First-principles data

[GFN1-xTB (tight binding)] trigonal silicon carbide (space group #156), -2% uniaxial strain along [1-100]: calculated energy gap = 1.0 eV [experiment: unstrained SiC (6H, P63mc): band gap = 2.86 eV (298 K, indirect)]
[DFT-PBEsol] c-silicon, at 6 GPa: calculated energy gap = 0.4 eV [experiment: Si (cubic, Fd-3m) at ambient pressure: band gap = 1.12 eV (298 K)]
[GW (G0W0 from PBE)] InGa3P4 (space group P-4m2): calculated energy gap = 2.0 eV
[DFT-PBEsol] trigonal AlBPSb (space group #156), at 3 GPa: calculated energy gap = 0.6 eV
[RPBE] rhombohedral zinc germanium nitride (space group #166), +2.4% biaxial strain in the (0001) plane: calculated energy gap = 0.5 eV [experiment: unstrained ZnGeN2 (Pna21): band gap = 3.2 eV (powder, diffuse reflectance at room temperature)]
[DFT-PBE] tetragonal LuNiBC (space group #129): calculated energy gap = 0.0 eV [experiment: band gap = 0 eV (a metal, no gap)]
[optB88-vdW] K2NiF4-type barium orthostannate, -0.8% uniaxial strain along [001]: calculated energy gap = 2.3 eV
[DFT-HSE06] monoclinic barium magnesium antimonide (BaMg2Sb2) (space group #12): calculated energy gap = 1.4 eV
[GLLB-SC] Nowotny–Juza lithium zinc nitride, +3% biaxial strain in the (111) plane: calculated energy gap = 1.1 eV [experiment: unstrained LiZnN (F-43m): band gap = 1.98 eV (photoacoustic spectroscopy)]
[DFT-PBE] tetragonal Cd2SSe (space group #115): calculated energy gap = 0.7 eV
[PBE+D3(BJ)] cubic calcium fluoride (space group #225), at 4 GPa: calculated energy gap = 7.7 eV [experiment: CaF2 (Fm-3m) at ambient pressure: band gap = 12.5 eV]
[GW (G0W0 from PBE)] inverse perovskite lithium barium fluoride, +3% uniaxial strain along [001], other dimensions held: calculated energy gap = 9.7 eV [experiment: unstrained LiBaF3 (Pm-3m): band gap = 9.8 eV]
[DFT (LDA)] face-centered cubic gold, -1% biaxial strain in the (001) plane: calculated energy gap = 0.0 eV [experiment: unstrained Au (Fm-3m): band gap = 0 eV (a metal, no gap)]
[optB88-vdW] zincblende magnesium sulphide: calculated energy gap = 3.4 eV
[DFT-r2SCAN] hexagonal tantalum niobium silicide (TaNbSi2) (space group #187): calculated energy gap = 0.0 eV
[HSE06@PBE] tetragonal AlB2N2P (space group #119), +2.4% biaxial strain in the (001) plane, other dimensions held: calculated energy gap = 2.1 eV
[GFN1-xTB (tight binding)] zincblende boron phosphide (space group #216), +2% uniaxial strain along [111]: calculated energy gap = 2.0 eV [experiment: unstrained BP (zinc blende, F-43m): band gap = 2.0 eV]
[DFT-r2SCAN] cubic cadmium(II) fluoride, at 6 GPa: calculated energy gap = 3.9 eV [experiment: CdF2 (cubic fluorite, Fm-3m) at ambient pressure: band gap = 8.0 eV]
[DFT-PBEsol] rhombohedral tantalum hafnium carbide (TaHfC2) (space group #166): calculated energy gap = 0.0 eV
[GW (G0W0 from PBEsol)] orthorhombic B2NP (space group #38), -1.5% uniaxial strain along [100]: calculated energy gap = 1.0 eV
[WC] zincblende cadmium telluride, at 3 GPa: calculated energy gap = 0.9 eV [experiment: CdTe (zinc blende, F-43m) at ambient pressure: band gap = 1.5 eV]
[B3PW91] rocksalt barium selenide (space group #225): calculated energy gap = 3.3 eV [experiment: band gap = 3.7 eV]
[GW (G0W0 from PBE)] cubic sodium iodide (space group #225), at 1.5 GPa: calculated energy gap = 5.8 eV [experiment: NaI (Fm-3m) at ambient pressure: band gap = 5.8 eV]
[WC] hexagonal tantalum niobium nitride (TaNb2N3) (space group #189), on the lattice of TaW2N3: calculated energy gap = 0.0 eV
[DFT-PBEsol] tetragonal sodium aluminum silicide (NaAlSi) (space group #129), at 6 GPa: calculated energy gap = 0.0 eV [experiment: NaAlSi (P4/nmm) at ambient pressure: band gap = 0 eV (a metal, no gap)]
[HSE06@PBE] rocksalt sodium fluoride, at 4.5 GPa: calculated energy gap = 9.0 eV [experiment: NaF (Fm-3m) at ambient pressure: band gap = 11.5 eV]
[DFT (LDA)] cubic strontium fluoride (space group #225): calculated energy gap = 6.9 eV
[DFT-PBE] CuAu-ordered GaAlN2: calculated energy gap = 2.9 eV
[DFT-HSE06] zincblende zinc(II) sulfide (space group #216), -1.6% uniaxial strain along [111]: calculated energy gap = 3.4 eV [experiment: unstrained ZnS (cubic, F-43m): band gap = 3.8 eV (single crystal)]
[HSE06@PBE] rhombohedral InBPSb (space group #160), +3% biaxial strain in the (0001) plane, other dimensions held: calculated energy gap = 1.0 eV
[DFT-PBEsol] galena (lead sulphide): calculated energy gap = 0.2 eV [experiment: band gap = 0.4 eV (galena)]
[PBE+D3(BJ)] rocksalt silver(I) chloride, at 6 GPa: calculated energy gap = 1.1 eV [experiment: AgCl (Fm-3m) at ambient pressure: band gap = 3.2 eV (298 K)]